Calculated properties

formula & symmetry & functional & result & observed \\
\hline
sulvanite Cu3VS4 & P-43m & r2SCAN & length of lattice vector a 5.377 Å & a = 5.391 Å (sulvanite, X-ray diffraction) \\
C40 TaSi$_2$ & - & LAK & length of lattice vector a 4.803 Å; cell length c 6.574 Å & a = 4.784, c = 6.57 Å (hexagonal) \\
Nb$_2$CAs MAX phase & - & r2SCAN0 & length of lattice vector a 3.322 Å; cell length c 11.791 Å & a = 3.31, c = 11.9 Å (MAX phase) \\
RhPb & P6/mmm & HSE06 & length of lattice vector a 5.679 Å; cell length c 4.440 Å & a = 5.678, c = 4.428 Å (CoSn type, X-ray diffraction) \\
LaOs2 & P63/mmc & AM05 & length of lattice vector a 5.304 Å; cell length c 9.136 Å & a = 5.419, c = 9.083 Å (MgZn2 type (C14)) \\
Ag$_2$CrO$_4$ & Pnma & LDA & length of lattice vector a 9.698 Å; unit-cell parameter b 6.764 Å; cell length c 5.384 Å & a = 10.063, b = 7.029, c = 5.54 Å (on the paper's own axes) \\
fluorite-type SrCl2 & Fm-3m & HSE06+D3 & length of lattice vector a 6.902 Å & a = 6.977 Å (fluorite type) \\
BeAl$_2$O$_4$ & Pnma & r2SCAN+rVV10 & length of lattice vector a 9.385 Å; unit-cell parameter b 5.464 Å; cell length c 4.416 Å & a = 9.396, b = 5.471, c = 4.424 Å (298 K, diffraction, on the paper's own axes) \\
RbBiGeS$_4$ & P2$_1$/c & r2SCANh & length of lattice vector a 6.655 Å; unit-cell parameter b 6.933 Å; cell length c 18.073 Å; β angle 108.24 ° & - \\
C15 ZrV$_2$ & Fd$\bar{3}$m & RPBE & length of lattice vector a 7.412 Å & a = 7.439 Å (C15) \\
hexagonal Na$_3$Sb & P6$_3$/mmc & PBE & length of lattice vector a 5.372 Å; cell length c 9.550 Å & a = 5.36, c = 9.5 Å (α, hexagonal) \\
fcc Pt & - & optB88-vdW & length of lattice vector a 3.978 Å & a = 3.924 Å (fcc) \\